DFT results

Task: estimate the optB88-vdW result for Mn₃Al₂Si₃O₁₂ (Ia3̄d).
Answer: bulk modulus B 166 GPa
Measurements on it find a bulk modulus of 174.2 GPa (spessartine).

Task: estimate the vdW-DF-cx result for NdScO₃ (Pnma).
Answer: bulk modulus B 172 GPa

Q: What does PBE0 give for dolomite (CaMg(CO₃)₂)?
A: The bulk modulus B is 95 GPa.
When it is measured, the bulk modulus is 94.9 GPa (dolomite, isotropic polycrystal average).

Q: What does r2SCAN+D4 give for Bi₄Ge₃O₁₂ (I4̄3d)?
A: The bulk modulus B is 61 GPa.

Q: What does RPBE, Reuss's bound, as under hydrostatic pressure give for α-SnSe?
A: The bulk modulus B is 6 GPa.
In experiments on it, the bulk modulus is 31.1 GPa (alpha-SnSe, GeS type, orthorhombic Pnma, synchrotron powder XRD in DAC).

Task: estimate the r2SCAN, Reuss's bound at 300 K result for Ti2GaN (P63/mmc).
Answer: bulk modulus B 164 GPa
In experiments on it, the bulk modulus is 189 GPa (powder, synchrotron XRD in a diamond anvil cell to 50 GPa).

Task: estimate the r2SCAN+D3 result for kagome-staircase Ni₃V₂O₈.
Answer: bulk modulus B 152 GPa
In the lab, it shows a bulk modulus of 139 GPa (orthorhombic kagome staircase, 300 K, high-pressure synchrotron powder XRD).

Q: What does PBE+D3 give for ZrSiS (P4/nmm)?
A: The bulk modulus B is 140 GPa.
In experiments on ZrSiS (P4/nmm), the bulk modulus is 141 GPa (tetragonal PbFCl-type, high-pressure synchrotron XRD).